With SevenNet-l3i5 (machine-learned potential), we obtain for Ba5Pt2Sn in I4/mcm, #140 an atomic volume of 38.2 A^3/atom. Calculations on TiMo4Al in C2/m, #12 (-0.75% uniaxial strain along [001]) with EAM (force field) yield an atomic volume of 16.1 A^3/atom. Calculations on Cd2Hg3ZnS6 in Cm, #8 (at 8 GPa) with r2SCAN yield a calculated minimum direct band gap of 0.928 eV. With GW (G0W0 from HSE06), we obtain for hexagonal dilithium peroxide in P63/mmc, #194 (-4.5% biaxial strain in the (10-10) plane) a calculated minimum direct band gap of 7.080 eV. As measured, unstrained LiO (P63/mmc) has an optical gap of 3.0 eV (powder, 295 K, UV/Vis diffuse reflectance). With SevenNet-0 (machine-learned potential), we obtain for CsKSe in P4/nmm, #129 (remark: without LO-TO splitting) a top zone-centre optical mode of 128 1/cm. With MS1, we obtain for zirconium digermanide in P6222, #180 a calculated band-gap energy of 0.00 eV. Experimentally, ZrGe2 (oC12 (ZrSi2), Cmcm) has a band gap of 0 eV (a metal, no gap). Calculations on wurtzite cadmium monosulfide (-2% biaxial strain in the (10-10) plane) with PBEsol yield an atomic volume of 24.4 A^3/atom. As measured, unstrained CdS (P63mc) has a volume of 25.12 Å³/atom (diffraction). Calculations on BaSrRhGe in R3m, #160 (-1% biaxial strain in the (0001) plane) with PBEsol (remark: doubtful) yield a ⟨vF⟩ of 2.022 10⁵ m/s. Calculations on Sn7C in Pmm2 with PBEsol yield a N(E) within ~0.2 eV of EF of 0.221 states/eV per atom. Calculations on Hg3ZnSTe3 in R3m (+1.8% shear strain between [11-20] and [0001]) with r²SCANh yield a calculated minimum direct band gap of 0.540 eV. Calculations on Ti2SiWC4 in P3m1, #156 with PBEsol yield a N(E) within ~0.2 eV of EF of 0.267 states/eV per atom, a GH of 60.83 GPa, a Hill-averaged Young's modulus of 165.7 GPa, a c11 of 311.8 GPa, a c12 of 139.8 GPa and a c13 of 139.4 GPa. Calculations on TiFe4Zn in F-43m, #216 (+0.8% biaxial strain in the (110) plane) with PBEsol (remark: doubtful) yield a ρ of 7.746 g/cc, a mean distance to the closest neighbouring atom of 2.450 angstrom, a shortest Fe–neighbor distance in the first coordination shell of 2.301 angstrom, a maximum distance from Fe to its first-shell neighbors of 2.364 angstrom and a (110) out-of-plane strain of -0.567 %. With PBEsol, we obtain for V6RuCo in Pm-3, #200 a lowest ω_opt(Γ) (< 0 if imaginary) of 167.8 1/cm. With r2SCAN, we obtain for Y2CoGa8 in P4/mmm, #123 a ρ of 6.762 g/cc, a mean distance to the closest neighbouring atom of 2.733 angstrom, an a of 4.201 angstrom, a c lattice constant of 11.06 angstrom and an avg. NN distance at the Y site (12 neighbors) of 2.984 angstrom. Experimentally, it has a = 4.249, c = 11.053 Å (tetragonal Ho2CoGa8 type, powder XRD). Calculations on α-SnSe in Pnma (+2.4% shear strain between [100] and [010]) with LDA (VWN) yield a me* of 0.17 m_0. With r2SCAN, we obtain for Rb2GeClBr5 in I4mm (+2.4% biaxial strain in the (001) plane) (remark: doubtful) a directionally averaged hole effective mass (harmonic mean) of 1.240 m_0.